Computed values

LDA run on AgAs2 in P21/c, No. 14 (remark: doubtful: it includes the strain energy of another functional's geometry) finished: E_form = 0.14 eV per atom
PET-OMat-S (machine-learned potential) run on PdCo2Ge2 in P4/mbm, No. 127 finished: E_form = -0.22 eV per atom
r2SCAN+D3(BJ)+SOC run on La2Au2Al in P4/mbm, No. 127 (remark: doubtful: it includes the strain energy of another functional's geometry) finished: E_form = -0.76 eV per atom
PBEsol run on ordered Ta0.5Nb2.5Te4 in Pm, No. 6 finished: E_form = -0.48 eV per atom
OFR2 run on ZrNiGe in Pnma, No. 62 (remark: doubtful: it includes the strain energy of another functional's geometry) finished: E_form = -0.82 eV per atom
MACE-MPA-0 (machine-learned potential) run on TaSn3SSe7 in Pm, No. 6, nanosheet, 1-layer (remark: doubtful: it includes the strain energy of another functional's geometry) finished: E_form = -0.46 eV per atom
HSE06 run on CsNaHgTe2 in I-4m2 finished: E_form = -0.84 eV per atom
PBEsol run on Co7Ni in Fm-3m, No. 225 finished: E_form = 0.01 eV per atom
rVV10 run on zirconium tritelluride in P21/m, No. 11, nanosheet, 1-layer finished: E_form = -0.57 eV per atom
r2SCAN+SOC run on Cu2HgSiS2Se2 in Fmm2, No. 42 (remark: doubtful: it includes the strain energy of another functional's geometry) finished: E_form = -0.43 eV per atom
r2SCAN+D3(BJ) run on AgGaP2Se4S2 in C2, No. 5 finished: E_form = -0.34 eV per atom
PET-OMat-S (machine-learned potential) run on MgAl2GeN4 in I-42m finished: E_form = -1.01 eV per atom
r²SCAN run on Mo4GaGeC2 in P-6m2, No. 187 finished: E_form = -0.12 eV per atom
PBEsol run on ScGaAlInN4 in Pm, No. 6 finished: E_form = -0.86 eV per atom
PBEsol run on Ba3Sr3Sn2O2 in R-3m, No. 166 finished: E_form = -1.50 eV per atom
r²SCAN run on PtCu3 in R-3m, No. 166 finished: E_form = -0.06 eV per atom [experiment: PtCu3 (Pm-3m): formation enthalpy -43.2 kJ/mol, or -0.112 eV per atom]